PBE gives Nd₃Ni₃Bi₄ (space group I4̄3d) a unit-cell edge length a of 9.867 Å. PBEsol predicts that GaAlO3 (space group Pmn21) (-0.5% biaxial strain in the (001) plane) has a unit-cell edge length a of 3.045 Å, a lattice parameter b of 4.666 Å, a unit-cell parameter c of 9.863 Å, a crystal density of 3.429 g/cm3, a mean nearest-neighbour distance of 1.742 Å and a minimum first-shell coordination distance d_min of Al of 1.682 Å. PBE+D3(BJ) predicts that InGa₃Se₄ (space group P3m1) (ε_[112̄0] = +1.5%, uniaxial) has a unit-cell edge length a of 3.840 Å, a unit-cell parameter c of 16.00 Å, a crystal density of 5.152 g/cm3, a mean nearest-neighbour distance of 2.517 Å, a minimum first-shell coordination distance d_min of Se of 2.496 Å and a maximum first-shell Se–neighbour separation r_max of 2.621 Å. PBE gives Pt2GeSi (space group Pmn21) (+1.5% biaxial strain in the (010) plane) a unit-cell edge length a of 3.710 Å, a lattice parameter b of 5.705 Å, a unit-cell parameter c of 6.173 Å, a crystal density of 12.48 g/cm3, a mean nearest-neighbour distance of 2.473 Å and a minimum first-shell coordination distance d_min of Ge of 2.512 Å. PBE predicts that Ca₅Cr₂Sb₆ (space group Pbam) has a unit-cell edge length a of 12.00 Å, a lattice parameter b of 13.96 Å and a unit-cell parameter c of 4.551 Å. PBEsol gives Ba₂ZrSnO₆ (space group P4/mmm) ((001) biaxial strain, ε = -2.4%) a unit-cell edge length a of 4.066 Å, a unit-cell parameter c of 8.379 Å, a crystal density of 6.961 g/cm3, a mean nearest-neighbour distance of 2.210 Å, a minimum first-shell coordination distance d_min of Sn of 2.033 Å and a maximum first-shell Sn–neighbour separation r_max of 2.077 Å. PBEsol predicts that Pd₃PtAl₃Ge (space group R3) ((0001) biaxial strain, ε = +0.8%) has a unit-cell edge length a of 6.967 Å, a unit-cell parameter c of 8.330 Å, a crystal density of 9.502 g/cm3, a mean nearest-neighbour distance of 2.564 Å, a minimum first-shell coordination distance d_min of Pd of 2.554 Å and a maximum first-shell Pd–neighbour separation r_max of 3.042 Å. PBEsol gives Ag₃Cd (space group Pnnm) ((100) biaxial strain, ε = +1%) a unit-cell edge length a of 4.932 Å, a lattice parameter b of 9.560 Å, a unit-cell parameter c of 2.972 Å, a crystal density of 10.33 g/cm3, a mean nearest-neighbour distance of 2.879 Å and a minimum first-shell coordination distance d_min of Ag of 2.879 Å. r2SCAN predicts that RbC₈ (space group Fddd) (ε_[010] = -1.2%, uniaxial) has a unit-cell edge length a of 4.966 Å, a lattice parameter b of 8.481 Å, a unit-cell parameter c of 22.59 Å, a crystal density of 2.536 g/cm3, a mean nearest-neighbour distance of 1.609 Å and a minimum first-shell coordination distance d_min of Rb of 3.157 Å. Measurements on RbC8 (Fddd) find a = 4.926, b = 8.532, c = 22.471 Å (X-ray diffraction, on the paper's own axes). PBE+D3(BJ) predicts that In4TeSeS2 (space group P3m1) (-1.5% biaxial strain in the (0001) plane) has a unit-cell edge length a of 3.976 Å, a unit-cell parameter c of 16.73 Å, a crystal density of 5.293 g/cm3, a mean nearest-neighbour distance of 2.638 Å, a minimum first-shell coordination distance d_min of S of 2.561 Å and a maximum first-shell S–neighbour separation r_max of 2.563 Å. PBE gives PdNiZn₂ (space group P4/mmm) (ε_[110] = -1.6%, uniaxial) a unit-cell edge length a of 2.983 Å, a unit-cell parameter c of 5.978 Å, a crystal density of 9.239 g/cm3, a mean nearest-neighbour distance of 2.553 Å, a minimum first-shell coordination distance d_min of Pd of 2.651 Å and a maximum first-shell Pd–neighbour separation r_max of 2.989 Å. PBEsol gives SnGeO₄ (space group Pmn2₁) a unit-cell edge length a of 3.066 Å, a lattice parameter b of 9.233 Å, a unit-cell parameter c of 4.575 Å, a crystal density of 6.548 g/cm3, a mean nearest-neighbour distance of 1.941 Å and a minimum first-shell coordination distance d_min of Sn of 2.028 Å. PBEsol gives VP2O7 (space group P21/c) a unit-cell edge length a of 8.675 Å, a lattice parameter b of 5.133 Å, a unit-cell parameter c of 13.13 Å, a crystal density of 2.852 g/cm3, a mean nearest-neighbour distance of 1.563 Å and a lattice angle β of the conventional cell of 116.4 degrees. PBE gives TaSiC₂ (space group P3m1) a unit-cell edge length a of 3.217 Å, a unit-cell parameter c of 16.66 Å, a crystal density of 7.776 g/cm3 and a mean nearest-neighbour distance of 1.970 Å. PBEsol predicts that Mn₂As (space group P4/nmm) (ε_[110] = -2.4%, uniaxial) has a unit-cell edge length a of 3.506 Å, a unit-cell parameter c of 6.301 Å, a crystal density of 7.928 g/cm3, a mean nearest-neighbour distance of 2.402 Å, a minimum first-shell coordination distance d_min of Mn of 2.396 Å and a maximum first-shell Mn–neighbour separation r_max of 3.094 Å. Experiment gives unstrained Mn2As (P4/nmm) a = 3.769, c = 6.278 Å. r2SCAN gives MgSc2Ga2 (space group P4/mbm) (+0.5% biaxial strain in the (001) plane) a unit-cell edge length a of 7.225 Å, a unit-cell parameter c of 3.823 Å, a crystal density of 4.222 g/cm3, a mean nearest-neighbour distance of 2.706 Å, a minimum first-shell coordination distance d_min of Ga of 2.523 Å and a maximum first-shell Ga–neighbour separation r_max of 2.904 Å. Experimentally, unstrained MgSc2Ga2 (P4/mbm) has a = 7.158, c = 3.917 Å (293 K, diffraction). r2SCAN predicts that Sn₂Si₇C (space group P1) ((001) biaxial strain, ε = +1.2%) has a unit-cell edge length a of 3.868 Å, a lattice parameter b of 5.511 Å, a unit-cell parameter c of 10.18 Å, a crystal density of 3.612 g/cm3, a mean nearest-neighbour distance of 2.247 Å and a minimum first-shell coordination distance d_min of Si of 1.921 Å. PBEsol predicts that WP2 (space group C2/m) (+2% uniaxial strain along [001]) has a unit-cell edge length a of 8.458 Å, a lattice parameter b of 3.135 Å, a unit-cell parameter c of 7.601 Å, a crystal density of 9.331 g/cm3, a mean nearest-neighbour distance of 2.383 Å and a minimum first-shell coordination distance d_min of P of 2.191 Å. As measured, WP2 (alpha, monoclinic OsGe2-type, C2/m) has a = 8.49, b = 3.162, c = 7.456 Å (single crystal, single-crystal X-ray diffraction, on the paper's own axes). As measured, unstrained WP2 (α, C2/m) has a density of 9.3 g/cm³. PBE+D3(BJ) predicts that NbSbBr (space group P3m1) (+1% biaxial strain in the (0001) plane) has a unit-cell edge length a of 3.276 Å, a unit-cell parameter c of 7.543 Å, a crystal density of 6.978 g/cm3, a mean nearest-neighbour distance of 2.743 Å, a minimum first-shell coordination distance d_min of Sb of 2.963 Å and a maximum first-shell Sb–neighbour separation r_max of 3.276 Å. PBE+D3(BJ) predicts that SnGeS₄ (space group P2/m) has a unit-cell edge length a of 5.767 Å, a lattice parameter b of 3.538 Å, a unit-cell parameter c of 6.151 Å, a crystal density of 4.228 g/cm3, a mean nearest-neighbour distance of 2.463 Å and a lattice angle β of the conventional cell of 90.14 degrees. PBEsol gives Na₆S₅O (space group P31m) a unit-cell edge length a of 7.431 Å, a unit-cell parameter c of 5.207 Å, a crystal density of 2.095 g/cm3, a mean nearest-neighbour distance of 2.267 Å, a minimum first-shell coordination distance d_min of Na of 2.327 Å and a maximum first-shell Na–neighbour separation r_max of 3.168 Å. r2SCAN+D3(BJ) predicts that MoSTe (space group R3m) ((0001) biaxial strain, ε = -2.4%) has a unit-cell edge length a of 3.271 Å, a unit-cell parameter c of 19.95 Å, a crystal density of 6.890 g/cm3, a mean nearest-neighbour distance of 2.503 Å, a minimum first-shell coordination distance d_min of Mo of 2.404 Å and a maximum first-shell Mo–neighbour separation r_max of 2.699 Å. PBE+D3(BJ) gives TiSn3S2Se6 (space group P3m1) (at 1.5 GPa) a unit-cell edge length a of 3.707 Å, a unit-cell parameter c of 23.01 Å, a crystal density of 5.712 g/cm3, a mean nearest-neighbour distance of 2.628 Å, a minimum first-shell coordination distance d_min of Sn of 2.594 Å and a maximum first-shell Sn–neighbour separation r_max of 2.691 Å. PBEsol gives ZrPt₂NiSi₄ (space group Pm) (ε_[001] = +2.4%, uniaxial) a unit-cell edge length a of 5.599 Å, a lattice parameter b of 3.529 Å, a unit-cell parameter c of 6.186 Å, a crystal density of 8.864 g/cm3, a mean nearest-neighbour distance of 2.429 Å and a minimum first-shell coordination distance d_min of Zr of 2.575 Å. PBE predicts that Mg₂MnGaAl₂ (space group C2/m) has a unit-cell edge length a of 8.755 Å, a lattice parameter b of 5.409 Å, a unit-cell parameter c of 8.496 Å and a lattice angle β of the conventional cell of 90.40 degrees. PBE gives cubic In₂Ge₂O₇ (ε_[111] = -1.2%, uniaxial) a unit-cell edge length a of 9.855 Å, a crystal density of 6.759 g/cm3, a mean nearest-neighbour distance of 1.966 Å, a minimum first-shell coordination distance d_min of Ge of 1.893 Å and a maximum first-shell Ge–neighbour separation r_max of 1.921 Å. PBEsol predicts that Al₄PAs₂Sb (space group Pm) ((010) biaxial strain, ε = -1.5%) has a unit-cell edge length a of 6.556 Å, a lattice parameter b of 4.098 Å, a unit-cell parameter c of 6.923 Å, a crystal density of 3.665 g/cm3, a mean nearest-neighbour distance of 2.426 Å and a minimum first-shell coordination distance d_min of P of 2.342 Å. PBE+U predicts that FeNi7Ge4O16 (space group P-1) has a unit-cell edge length a of 4.967 Å, a lattice parameter b of 6.033 Å and a unit-cell parameter c of 10.36 Å. PBE gives Zr₉Fe₆CoIn₁₄ (space group Fm3̄m) a unit-cell edge length a of 13.36 Å. PBE+U predicts that EuCoNiBi₂ (space group P4/nmm) has a unit-cell edge length a of 4.698 Å and a unit-cell parameter c of 10.21 Å. PBEsol predicts that Hf₂AuCuSi₄ (space group P4̄m2) ((110) biaxial strain, ε = -0.8%) has a unit-cell edge length a of 3.705 Å, a unit-cell parameter c of 8.961 Å, a crystal density of 9.851 g/cm3, a mean nearest-neighbour distance of 2.593 Å, a minimum first-shell coordination distance d_min of Hf of 2.695 Å and a maximum first-shell Hf–neighbour separation r_max of 3.056 Å. PBEsol predicts that Sr₂HfSnO₆ (space group C2/m) (pressurized to 12 GPa) has a unit-cell edge length a of 9.705 Å, a lattice parameter b of 5.601 Å, a unit-cell parameter c of 5.674 Å, a crystal density of 7.536 g/cm3, a mean nearest-neighbour distance of 2.102 Å and a minimum first-shell coordination distance d_min of O of 2.022 Å.